Crystal  Symmetry  Functional  Remark  Result  expt.
BiSbTe3  Cm  SevenNet-0+D3(BJ) (machine-learned potential)  without LO-TO splitting  highest optical phonon frequency at Γ 157 cm^-1  BiSbTe3 (alloy, R-3m): highest zone-centre phonon = 155.5 cm⁻¹ (Raman)
ordered Sn0.5Ge0.5S2  I41/a  PBE+D3(BJ)  -  G_VRH 15.38 GPa; VRH Young's modulus 39.30 GPa; maximum phonon frequency at Γ (simulation cell) 418.6 cm^-1; GeS2–SnS2 mixing energy (P42/nmc endmembers as reference) -2.911 meV atom⁻¹; Poisson's ratio (Hill) 0.277  -